Simulation summary

Zr5Ir3 (P63/mcm) by r2SCAN meta-GGA → V/N 19 Å³/atom; vs experiment: Zr5Ir3 (P6122): volume 20.09 Å³/atom (diffraction)
V6O11 (P-1) by r²SCAN+rVV10 → V/N 10 Å³/atom; vs experiment: volume 10.00 Å³/atom (diffraction)
Zn4Ba3 (Cmcm) by r2SCAN meta-GGA → V/N 31 Å³/atom
ZnCa15Sr8Sb16 (Cm), no spin by HSEsol → V/N 35 Å³/atom
CsCl-type HgMn (Pm-3m) by r2SCAN meta-GGA → V/N 18 Å³/atom; vs experiment: volume 18.38 Å³/atom (diffraction)
CdPd4Si2 (P4_2/mnm) by r2SCAN meta-GGA → V/N 15 Å³/atom
Be2Tb3Ge4 (C2/m) by r2SCAN meta-GGA → V/N 19 Å³/atom
ZrMgN2 (R-3m) by r²SCAN+rVV10 → V/N 11 Å³/atom
Pd16CrSi15 (Cm) by r2SCAN meta-GGA → V/N 15 Å³/atom
Ga2CuLiTe4 (I-4) by HSE06 hybrid DFT → V/N 29 Å³/atom
Ir5LaSi2 (Immm) by r2SCAN meta-GGA → V/N 16 Å³/atom
Bi3InTe4 (R-3m) by vdW-DF3-opt2 → V/N 34 Å³/atom
Al3Co5 (Cmmm) by DFT (PBEsol) → V/N 11 Å³/atom
WBa15P48 (P1) by r²SCAN+rVV10 → V/N 25 Å³/atom
B2 TaRu (Pm-3m) by r2SCAN meta-GGA → V/N 16 Å³/atom; vs experiment: volume 16.19 Å³/atom (diffraction)
ZnHf4N3 (P63/mmc) by r²SCANh → V/N 14 Å³/atom